How well do first-principles methods describe westerveldite (FeAs)?

Density. Measurements give 7.83 g/cm³ (298 K) and 7.85 g/cm³ (orthorhombic). Calculations give 8.41 g/cm³ with DFT (PBEsol), 7.75 g/cm³ with r2SCAN meta-GGA, 7.88 g/cm³ with r²SCAN+rVV10 and 8.024 g/cm³ with DFT (PBE).

Band gap. Experiment gives 0 eV (metallic, no gap). Calculations give 0.00 eV with SCAN, 0.00 eV with DFT-LDA, 0.00 eV with DFT (PBEsol), 0.00 eV with WC, 0.00 eV with rSCAN, 0.00 eV with revPBE, 0.00 eV with rev-vdW-DF2, 0.00 eV with vdW-DF-cx, 0.00 eV with DFT (PBE), 0.00 eV with r²SCAN+rVV10, 0.00 eV with LAK, 0.00 eV with PBE+D2 and 0.00 eV with r2SCAN meta-GGA.

Bulk modulus. Experiment gives 113.5 GPa (orthorhombic MnP-type, powder, 300 K, x-ray diffraction in diamond anvil cell). Calculations give 95 GPa with r2SCAN meta-GGA.

Formation energy. Experiment gives -43.51 kJ/mol, or -0.2255 eV/atom (formation enthalpy, westerveldite, 298.15 K). Calculations give -0.225 eV/atom with MACE-MPA-0 (machine-learned potential), -0.105 eV/atom with r2SCAN meta-GGA, -0.199 eV/atom with PET-OMat-S (machine-learned potential), -0.218 eV/atom with DFT (PBE), -0.139 eV/atom with r²SCAN+rVV10, -0.317 eV/atom with DFT (PBEsol) and -0.255 eV/atom with rev-vdW-DF2.

Volume. Experiment gives 13.81 Å³/atom (diffraction). Calculations give 14.01 Å³/atom with r2SCAN meta-GGA, 13.74 Å³/atom with r²SCAN+rVV10, 12.91 Å³/atom with DFT (PBEsol), 13.3 Å³/atom with CHGNet 0.3.0 (machine-learned potential), 13.18 Å³/atom with MACE-MPA-0 (machine-learned potential), 13.46 Å³/atom with SevenNet-l3i5 (machine-learned potential), 13.36 Å³/atom with PET-OMat-S (machine-learned potential), 13.53 Å³/atom with DFT (PBE), 12.64 Å³/atom with DFT-LDA and 13.32 Å³/atom with rev-vdW-DF2.